DFT results

At the vdW-DF2 level, Ni2GeO4 (#227) ([110] axis strained by +3%, remaining dimensions unchanged) shows a largest local spin magnetic moment μ_spin of 1.573 μB, a strain energy per atom of 7.126 meV per atom and a uniaxial tensile stress (negative in compression) of 7.175 GPa. Experimentally, unstrained Ni2GeO4 (cubic, Fd-3m) has an ordered moment of 2.2 μB (for Ni, 4.2 K).
According to r²SCAN+SOC, Bi3AuPd4Ba2 (#115) has an average volume per atom of 25.5 A^3/atom.
According to DFT (r2SCAN), FeSb2O6 (P42/mnm) has a lattice constant a of 4.683 Å, a lattice parameter c of 9.414 Å, a crystal density of 6.359 g cm⁻³ and an average nearest-neighbour interatomic distance of 2.011 Å.
At the DFT (r2SCAN) level, TaNbSn4 (I422) shows a ΔHf of -0.02 eV atom⁻¹.
According to HSE12, ZnSc2O (R-3m) has an average volume per atom of 15.3 A^3/atom.
According to DFT (PBEsol), Au3VS3Te (R3m) has a hole eff. mass (directional harmonic avg.) of 0.484 m0, a Hill shear modulus of 18.27 GPa, a VRH Young's modulus of 47.33 GPa, an elastic stiffness constant C11 of 67.14 GPa and an elastic stiffness constant C12 of 27.95 GPa.
At the RPA@r²SCAN level, AuAg (R-3m) (remark: doubtful: it includes the strain energy of another functional's geometry) shows a ΔHf of -0.04 eV atom⁻¹. Experiment gives Ag0.5Au0.5 (alloy, Fm-3m) a formation enthalpy of -0.95 kcal/mol (solid solution).
According to MGGAC, CuAsO4 (#12) has a calculated smallest direct gap of 1.310 eV.
At the DFT-LDA level, ZnMgSSe (#160) shows a calculated smallest direct gap of 1.760 eV.
According to DFT-LDA, GaNi3Co4 (#139) (remark: doubtful: it includes the strain energy of another functional's geometry) has a ΔHf of -0.07 eV atom⁻¹.
At the CAM-B3LYP level, PbBa2S3 (#164) (P3m1 chemical order, 33% hetero-pairs) (remark: doubtful: it includes the strain energy of another functional's geometry) shows a relative energy taking the P-3m1 atomic ordering with 33% unlike-species pairs as zero of 0.017 meV per atom.
According to Stillinger-Weber (force field), Hg3CdS2Se2 (Cmm2) (remark: without LO-TO splitting) has a highest-frequency Γ mode without LO–TO splitting of 347 cm^-1.
At the rVV10 level, Br (#71) shows an average DOS within approximately ±0.2 eV of the Fermi level of 0.579 states/eV per atom, an average vF of 8.067 10⁵ m/s, a Hill shear modulus of 13.27 GPa, a VRH Young's modulus of 34.11 GPa and a ν_VRH of 0.286.
At the PET-OMAD-S (machine-learned potential) level, Cr2PbSrO8 (#119) shows a compression modulus of 61 GPa.
At the hybrid DFT (HSE06) level, Al3In4Sb7 (#160) (R3m chemical order, 43% hetero-pairs) shows a ΔHf of -0.23 eV atom⁻¹.
At the PET-OMat-S (machine-learned potential) level, wolframite TaInO4 (#13) (uniaxial [100] strain of -2%) shows an average volume per atom of 12.5 A^3/atom. In the lab, unstrained TaInO4 (P2/c) shows a volume of 11.98 Å³/atom (diffraction).
At the PET-OMat-S (machine-learned potential) level, Ni3Co4Pt (#25) ((010) in-plane biaxial strain of +2%, no out-of-plane cell relaxation) shows a strain energy per atom of 11.11 meV per atom and an average in-plane stress (σxx + σyy)/2 (tensile > 0) of 7.565 GPa.
According to HSE06+D3, ordered GaTe0.25Se0.75 (#8) has a crystal density of 4.972 g cm⁻³, an average nearest-neighbour interatomic distance of 2.478 Å, a lattice constant a of 13.30 Å, a unit-cell parameter b of 7.683 Å, a lattice parameter c of 9.419 Å and a conventional-cell β of 116.8 deg.
According to HSE12s, CrPbF6 (#225) has a largest local spin magnetic moment μ_spin of 2.091 μB.
According to DFT (PBEsol), ZnBa3O4 (#38) has an average volume per atom of 21.5 A^3/atom.
At the SevenNet-0 (machine-learned potential) level, AuFe4GeC2 (#187) shows a compression modulus of 191 GPa.
According to PET-OMat-S (machine-learned potential), MnPt2Ni3 (Pmmm) has a ΔHf of -0.13 eV atom⁻¹.
At the rVV10 level, Sc2SeTe2 (#166) shows a Hill shear modulus of 20.87 GPa, a VRH Young's modulus of 51.89 GPa, an elastic stiffness constant C11 of 80.20 GPa, an elastic stiffness constant C12 of 20.94 GPa and an elastic stiffness constant C13 of 15.07 GPa.
According to SevenNet-l3i5 (machine-learned potential), CdZn3PbO6 (R3m) has a lowest optical phonon frequency at Γ (imaginary shown as negative) of 42.22 cm^-1.